First-principles data

crystal, space group, system, method, remark, ω_max(Γ) [cm-1], expt.
LiAsF6, Fm-3m, -, GGA-PBEsol, without LO-TO splitting, 671, "LiAsF6 (R-3): highest zone-centre phonon = 712 cm⁻¹ (powder, infrared absorption)"
Cu2CdGeTeSe3, Cm, -, PET-OMat-S+D3(BJ) (machine-learned potential), without LO-TO splitting, 257, -
InLuSe2, R3m, (0001)-plane biaxial strain: -0.5%, PET-MAD-S 1.6 (machine-learned potential), without LO-TO splitting, 166, -
GaB2As3, P3m1, -, r²SCAN, without LO-TO splitting, 668, -